Computed values

We ran DFT (PBEsol) on monoclinic WMoSi₄ (space group P2, No. 3) (+0.8% biaxial strain in the (010) plane) and found that its lattice parameter along the a axis is 6.640 Å, its b-axis lattice constant is 4.560 Å, its unit cell dimension c is 7.991 Å, its mass density is 8.074 g/cm³, its average nearest-neighbor distance ⟨dNN⟩ is 2.572 Å and its shortest center-to-vertex distance in the Si coordination polyhedron is 2.565 Å. We ran DFT (PBEsol) on CdZn3O4 (space group P3m1) and found that its atomic volume is 12.8 Å³ per atom. We ran DFT (PBE) on Li3Mn2Zn3 (space group P4mm) and found that its lattice parameter along the a axis is 4.133 Å, its unit cell dimension c is 7.116 Å, its mass density is 4.465 g/cm³ and its average nearest-neighbor distance ⟨dNN⟩ is 2.662 Å. We ran SevenNet-l3i5 (machine-learned potential) on rhombohedral InGaSbAs (space group R3m, No. 160) and found that its atomic volume is 30.1 Å³ per atom. When rhombohedral Sr₃MgCoO₆ (space group R3̄c, No. 167) (spins ferromagnetic) is calculated with DFT (PBEsol), the net spin moment is 0.09 μB per atom. When InGa3Al2As6 (space group C2) (+1.8% shear strain between [001] and [010]) is calculated with GLLB-SC, the calculated energy gap is 1.08 eV. We ran HSE06@PBE on orthorhombic HfSi₃O₈ (space group Fmm2, No. 42) (at 6 GPa) and found that its calculated minimum direct band gap is 6.598 eV. We ran DFT (PBEsol) on hexagonal Co₃Rh (space group P6̄m2, No. 187) (remark: doubtful) and found that its average DOS within approximately ±0.2 eV of the Fermi level is 1.095 states/eV per atom and its DOS spin polarization near EF is -24.75 %. When orthorhombic ZrNb₃O₈ (space group Cmmm, No. 65) is calculated with r2SCAN meta-GGA, the average DOS within approximately ±0.4 eV of the Fermi level is 0.464 states/eV per atom. We ran DFT (PBEsol) on B2 TiAu (space group Pm3̄m, No. 221) (remark: doubtful) and found that its mass density is 12.15 g/cm³. As measured, HfN (Fm-3m) has a C44 of 150 GPa (295 K, neutron scattering), a Poisson's ratio of 0.25 (cubic) and a Debye temperature of 291 K (NaCl type, 298 K, diffraction, X-ray Debye-Waller factors). When rock-salt HfN is calculated with DFT (PBE), the elastic stiffness coefficient c44 is 118.1 GPa, the isotropic Poisson ratio (VRH) is 0.257, the isotropic aggregate VP is 5.964 km s⁻¹, the speed of sound (shear waves, polycrystal) is 3.413 km s⁻¹ and the θD^el is 496.3 K. When unstrained TiGe2 (Fddd) is measured, the band gap is 0 eV (metallic, no gap). We ran DFT (PBEsol) on TiSi2-type TiGe₂ (+3% shear strain between [001] and [010]) and found that its calculated energy gap is 0.00 eV. We ran DFT (PBE) on orthorhombic GaAl₄As₅ (space group Imm2, No. 44) and found that its CBM effective mass is 0.09 m_0. We ran GFN1-xTB (tight binding) on rhombohedral Ti₈C₅ (space group R3̄m, No. 166) (-1.5% biaxial strain in the (0001) plane) and found that its energy difference ΔE with respect to the unstrained lattice is 5.949 meV atom⁻¹ and its average in-plane stress (tensile positive) is -5.684 GPa. We ran HSE06 hybrid DFT on PbCdSSe (space group Amm2) and found that its calculated energy gap is 0.00 eV. In the lab, SiO2 (amorphous) shows an electron mass of 0.5 m_e (film, tunnelling effective mass, thermally grown thin oxide, Fowler-Nordheim tunnelling). When high quartz (SiO₂) (-1.2% biaxial strain in the (0001) plane) is calculated with DFT (PBEsol), the CBM effective mass is 0.52 m_0. We ran MACE-MPA-0 (machine-learned potential) on orthorhombic TiCoPtRu (space group Pmmm, No. 47) (remark: without LO-TO splitting) and found that its ω_max(Γ) is 226 cm-1. When trigonal Mg₄GeSiO₈ (space group P3m1, No. 156) (+1.6% uniaxial strain along [0001], other dimensions held) is calculated with r2SCAN meta-GGA (remark: doubtful: the differences between the cells may be largely numerical noise or rounding), the CBM effective mass is 0.43 m_0. When tetragonal CaCu₂P₂ (space group I4/mmm, No. 139) is calculated with PET-OMat-S (machine-learned potential), the atomic volume is 15.7 Å³ per atom. When monoclinic Co₄GeSi₃ (space group P2₁, No. 4) is calculated with r2SCAN meta-GGA, the average DOS within approximately ±0.4 eV of the Fermi level is 0.534 states/eV per atom. We ran DFT (PBEsol) on rhombohedral Ga₂AlInO₆ (space group R3, No. 146) (at 6 GPa) and found that its mh* (harmonic average over directions) is 1.633 m_0. We ran DFT (PBEsol) on tetragonal Fe₂PtPd (space group P4/mmm, No. 123) (-2% biaxial strain in the (100) plane) and found that its net spin moment is 1.62 μB per atom. When trigonal Ti₄MoCAs₄ (space group P3m1, No. 156) is calculated with PET-OMat-S (machine-learned potential), the atomic volume is 15.5 Å³ per atom. When orthorhombic Fe₂Co₂PtNi₇ (space group Pmm2, No. 25) (+3% biaxial strain in the (001) plane) is calculated with EAM (force field), the energy difference ΔE with respect to the unstrained lattice is 6.097 meV atom⁻¹ and the average in-plane stress (tensile positive) is 2.304 GPa. We ran rev-vdW-DF2 on hcp Pd (space group P63/mmc) and found that its average DOS within approximately ±0.2 eV of the Fermi level is 2.438 states/eV per atom. When monoclinic Pb₂LaPS₆ (space group C2/m, No. 12) is calculated with PET-MAD-S 1.6 (machine-learned potential) (remark: without LO-TO splitting), the ω_max(Γ) is 361 cm-1. When orthorhombic Cu₄Ag₂GaSn (space group Amm2, No. 38) is calculated with r2SCAN+rVV10, the average DOS within approximately ±0.2 eV of the Fermi level is 0.253 states/eV per atom. Experimentally, Cd0.5Zn0.5S0.5Se0.5 (wurtzite, P63mc) has a band gap of 2.43 eV (film, 300 K, optical transmission). When CdZnSSe (space group P-6m2) is calculated with DFT-LDA, the calculated minimum direct band gap is 0.975 eV. When rhombohedral Sn₅Ge₄Pb (space group R3m, No. 160) is calculated with GFN1-xTB (tight binding), the atomic volume is 30.6 Å³ per atom. We ran GFN1-xTB (tight binding) on SnGe (space group R-3m) (+1% biaxial strain in the (0001) plane) and found that its atomic volume is 29.0 Å³ per atom. When tetragonal SnSiO₄ (space group P4̄2₁m, No. 113) (-0.75% biaxial strain in the (001) plane) is calculated with DFT (PBE), the εzz (z normal to the (001) plane) is 0.437 %. When tetragonal Pb₂ZrTiO₆ (space group P4mm, No. 99) (+1.6% uniaxial strain along [100]) is calculated with DFT (PBEsol), the energy difference ΔE with respect to the unstrained lattice is 1.900 meV atom⁻¹ and the uniaxial stress σ (positive in tension) is 2.949 GPa.